rev-vdW-DF2 predicts that Hf2SeTe3 (P-3m1) has an incompressibility of 26 GPa.
r²SCAN predicts that BeCd3Te2Se2 (Cmm2) has an incompressibility of 50 GPa.
HISS gives Ir7Ga (Fm-3m) an incompressibility of 380 GPa.
PBEsol gives Zr2TaFe (P4mm) an incompressibility of 138 GPa.
PBEsol gives YRuSi (P4/nmm) an incompressibility of 113 GPa.
PET-OMat-S (machine-learned potential) gives Ba2RhAuN (P4/mmm) an incompressibility of 59 GPa.
PBEsol gives Sc2Cu3 (I4/mmm) an incompressibility of 107 GPa.
PET-OMat-S+D3(BJ) (machine-learned potential) predicts that SrYCuSeTe2 (Cmcm) has an incompressibility of 50 GPa.
MACE-MPA-0 (machine-learned potential) gives Pb2CrReO6 (Fm-3m) an incompressibility of 134 GPa.
SevenNet-l3i5 (machine-learned potential) predicts that Ba2Sn2S5O (I4/mmm) has an incompressibility of 62 GPa.
BLYP predicts that RuGeSi (P4/nmm) has an incompressibility of 111 GPa.
PET-OMat-S (machine-learned potential) predicts that Ta3W4Cr (P4/mmm) has an incompressibility of 248 GPa.
PBEsol gives ZnVO3 (Cmcm) an incompressibility of 130 GPa.
SevenNet-l3i5 (machine-learned potential) gives BaIrGa2 (P63/mmc) an incompressibility of 80 GPa.
PET-OMat-S (machine-learned potential) gives Co4NiPtAl6 (C2/m) an incompressibility of 165 GPa.
PBEsol gives V2AlC (R3m) an incompressibility of 181 GPa. In experiments on V2AlC (P63/mmc), the bulk modulus is 152 GPa (polycrystal, ultrasonic speeds of sound).
PET-OMAD-S (machine-learned potential) gives Sc5Al3 (P4/mmm) an incompressibility of 63 GPa.
EAM (force field) predicts that Ag4Cu5 (C2/m) has an incompressibility of 119 GPa.
PET-OMat-S (machine-learned potential) gives Li2CaBr4 (C2/m) an incompressibility of 16 GPa.
r²SCAN predicts that PtNiRu2 (P4mm) has an incompressibility of 282 GPa.
PET-MAD-S 1.6 (machine-learned potential) predicts that RhPt2Bi4 (C2/m) has an incompressibility of 76 GPa.
r²SCAN gives LiLuS2 (R-3m) an incompressibility of 54 GPa.
HSE06 gives LaLu3O6 (Cm) an incompressibility of 138 GPa.
PET-OMat-S (machine-learned potential) predicts that ordered FeCo2In0.75Ga0.25 (Pm-3m) has an incompressibility of 164 GPa.